Simulation summary

Ag6TeO6 (R-3), (11-20) surface, 5.1 Å film / r2SCAN meta-GGA / electron affinity 4.86 eV
monoclinic BiMg2Ba2SbH2 (P21/m) / rSCAN / volume 26.2 Å³ per atom
cubic Laves phase Co2Ta, Sb_Co defect, 1/16 substitution / HSE06 hybrid DFT (remark: doubtful: the cells may be in different spin or electronic states, so their differences needn't come from the stated change) / substitution energy -1.12 eV
Ni3Al (Pmmn), (001) surface, 12.8 Å film / HSE06 hybrid DFT / work function 4.79 eV
monoclinic W2As3 (C2/m) / HSE03 / density of states within about 0.4 eV of the Fermi level 0.289 states/eV per atom
Cu3Si, thin (0001)-oriented layer, with a thickness of about 8 Å / rVV10 (remark: doubtful: the k-mesh, or the interpolation on it, may be too coarse) / work function 4.93 eV
orthorhombic Al2NiCo5 (Amm2) / SevenNet-l3i5 (machine-learned potential) / volume 11.4 Å³ per atom
tetragonal ZnPt2Y (P4/mmm), neutral Vac_Zn defect, 32-atom simulation cell, with respect to the elemental phases / DFT (PBEsol) / formation energy 1.08 eV
rhabdophane-type LaPO4, neutral P_i defect, 36-atom supercell / HISS / theoretical widest gap near the Fermi level 2.915 eV / theoretical gap between filled and empty levels 2.915 eV / net spin moment of the cell 1 μB / largest spin moment on one atom 0.160 μB; vs measured: undoped LaPO4 (P21/c): optical gap = 8.0 eV (host exciton creation energy near 10 K)
monoclinic Sn2Cu4AgPd (Pm), neutral Sn_Cu defect (site 1 of 4), 32-atom simulation cell, with respect to the elemental phases / optPBE-vdW (remark: doubtful: it includes the strain energy of another functional's geometry) / formation energy 1.20 eV
monoclinic Sn2AgNi3Sb (010) surface (Cm), slab thickness = 6.2 Å / PBEsol+DMFT / largest lasting moment of a d shell in the paramagnet 0.083 μB / largest instantaneous moment of a d shell 0.970 μB / mass enhancement of the quasiparticles 1.281
cubic InZr7 (Fm-3m), neutral Zr_In defect, indium-rich, 32 atoms/cell / HSE06 hybrid DFT (remark: doubtful: it includes the strain energy of another functional's geometry) / formation energy 1.02 eV
NiAgSe3, (010) film, about 12 Å thick (on the ordered crystal's own axes) / r2SCAN meta-GGA / density of states within about 0.2 eV of the Fermi level 0.678 states/eV per atom
SrRuOsO6 (P312), (11-20) surface, 10.5 Å film / HSE06 hybrid DFT (remark: doubtful) / largest spin moment on one atom 0.994 μB
trigonal Ti3ZrSb2P2 (P3m1), neutral Sb_P defect (next to 6 Ti), 32-atom simulation cell, with respect to the elemental phases / DFT (PBEsol) / formation energy 2.30 eV
monoclinic Co2CdMgLi4N4 (Pm) / r2SCAN+rVV10 (remark: not the ground state) / magnetic moment 0.50 μB per atom
cubic SnFeMnTa (F-43m) / PBEsol+DMFT / largest lasting moment of a d shell in the paramagnet 0.163 μB / largest instantaneous moment of a d shell 1.817 μB
stannite Cu2ZnGeS4 (I-42m), Si substituting for Ge, 1 in 5 / HSE06 hybrid DFT / theoretical widest gap near the Fermi level 1.826 eV / theoretical gap between filled and empty levels 1.826 eV; vs measured: undoped Cu2ZnGeS4 (stannite, I-42m): band gap = 2.25 eV (300 K, direct)
orthorhombic NiTlO3 (100) surface (Pnma), slab thickness = 5.3 Å / DFT (PBEsol) / density of states within about 0.2 eV of the Fermi level 0.451 states/eV per atom / spin polarisation near the Fermi level 42.46 % / largest spin moment on one atom 0.552 μB
tetragonal Ni4HfP2 (001) surface (P42/mnm), slab thickness = 8.8 Å / r2SCAN+rVV10 / density of states within about 0.2 eV of the Fermi level 0.702 states/eV per atom
tetragonal Pd7ScGe2 (100) surface (I4/mmm), slab thickness = 6.0 Å / SevenNet-l3i5 (machine-learned potential) / surface energy 1.16 J/m²
rhombohedral Zr2Al4C5 (R-3m), La_Zr defect, 1/8 substitution / r2SCAN+SOC / density of states within about 0.4 eV of the Fermi level 0.186 states/eV per atom
Sr3Mg3Sn2O (P1) / r2SCAN meta-GGA / longitudinal speed of sound in a polycrystal 3.866 km/s / transverse speed of sound in a polycrystal 2.303 km/s / elastic Debye temperature 254.1 K
monoclinic BeAs2 (001) surface (P21/c), slab thickness = 11.0 Å / DFT (PBEsol) / electron affinity 4.83 eV
Ba3ScTa2O9 (P-3m1) / vdW-DF2 / density of states within about 0.4 eV of the Fermi level 0.218 states/eV per atom
rhombohedral In3Se4 (R-3m), Ni_In defect (3-fold site), 1/12 substitution / r2SCAN meta-GGA / density of states within about 0.4 eV of the Fermi level 0.139 states/eV per atom / spin polarisation near the Fermi level -14.49 % / largest spin moment on one atom 1.317 μB
monoclinic AlGaSc2N4 (P2/m), Cd_Al defect, 1/4 substitution / DFT (PBEsol) / substitution energy 5.25 eV
Ca3MgO4 (P4/mmm), N substituting for O (next to 6 Ca), 1 in 16 / HLE17 / theoretical widest gap near the Fermi level 3.338 eV / theoretical gap between filled and empty levels 0.000 eV
rhombohedral Zn6MgO7 (R3), neutral Vac_O defect (site 2 of 3), 28-atom simulation cell, with respect to the elemental phases / HSE06 hybrid DFT (remark: doubtful: it includes the strain energy of another functional's geometry) / formation energy 4.41 eV
Ti4WCo3 (P4/mmm) / DFT (PBEsol) / density of states within about 0.4 eV of the Fermi level 1.021 states/eV per atom
orthorhombic TiSi2C3 (Imm2) / PET-OMat-S+D3(BJ) (machine-learned potential) / bulk modulus 195 GPa
hexagonal V2Ti (10-10) surface (P63/mmc), slab thickness = 4.3 Å / DFT-LDA / density of states within about 0.2 eV of the Fermi level 1.565 states/eV per atom